According to HSE06+D3(BJ), Hf2MoWO10 (space group #6) has a calculated band gap of 1.64 eV.
At the LAK level, an ultrathin sheet of CdI2-type HfS2 (2-layer) shows a calculated band gap of 1.74 eV. Measurements on HfS2 (P-3m1) find a band gap of 1.96 eV (n-type).
At the GGA-PBEsol level, Ta3NbC4(010) (space group #12) (t_film = 6.3 Å) shows a calculated band gap of 0.00 eV.
At the HSE06@PBE level, NbSeSBr2 (space group #12) shows a calculated band gap of 1.78 eV.
According to GLLB-SC, a sheet of ZnCd3Se4 (space group I-42m) (5 layers) has a calculated band gap of 1.70 eV.
At the mBJ level, LiNbO3 (space group C2/m) shows a calculated band gap of 4.46 eV. Measurements on LiNbO3 (R3c) find an optical gap of 3.8 eV (single crystal, onset of fundamental absorption, approximate).
According to GGA-PBEsol, SrCdF4 (space group #123) has a calculated band gap of 3.95 eV.
According to DFT-LDA, Pt (space group #63) has a calculated band gap of 0.00 eV. In the lab, Pt (Fm-3m) shows a band gap of 0 eV (a metal, no gap).
According to HSE06@PBE, NaSr2O6Cl (space group #225) has a calculated band gap of 3.18 eV.
At the HSE level, PbTe(110) (space group #225) (t_film = 18.1 Å) shows a calculated band gap of 1.08 eV. Experimentally, bulk PbTe (rock salt, Fm-3m) has a band gap of 0.19 eV (4 K, earlier experiment).
At the AM05 level, a film with its surfaces parallel to the (100) planes of Ga2O3 (around 12 angstroms thick, outermost gallium swapped out for indium) shows a calculated band gap of 2.04 eV.
According to r2SCAN+rVV10, Hf4CN(010) (space group #65) (t_film = 7.6 Å) has a calculated band gap of 0.00 eV.